We ran r²SCAN on Ge5 Si1 [Imm2] (biaxial ε∥ = +1.5%, (001) plane) and found that its cell volume per atom is 22.7 Å³ per atom.

When L21 VMn2Al is calculated with SevenNet-l3i5 (machine-learned potential), the cell volume per atom is 12.3 Å³ per atom.

When chalcopyrite zinc tin phosphide [I-42d] (uniaxial strain ∥ [001]: -3%) is calculated with SevenNet-0 (machine-learned potential), the cell volume per atom is 23.1 Å³ per atom.

When Ru2 Ta1 W1 [Pmmm] (at a pressure of 10 GPa) is calculated with PBEsol, the cell volume per atom is 14.6 Å³ per atom.

When Si2 Th3 [P4/mbm] (biaxial ε∥ = +1%, (100) plane) is calculated with SevenNet-l3i5 (machine-learned potential), the cell volume per atom is 25.9 Å³ per atom. Measurements on unstrained Si2 Th3 (P4/mbm) find a volume of 25.50 Å³/atom (diffraction).

We ran PBE on Nb1 P4 Ta3 [Pmmm] and found that its cell volume per atom is 16.3 Å³ per atom.

We ran PBEsol on Ba2 O6 Ti1 Zr1 [P4/mmm] (uniaxial strain ∥ [001]: +1%) and found that its cell volume per atom is 13.7 Å³ per atom.

When Ge1 O6 Si1 Zr1 [P2] is calculated with PBE, the cell volume per atom is 18.6 Å³ per atom.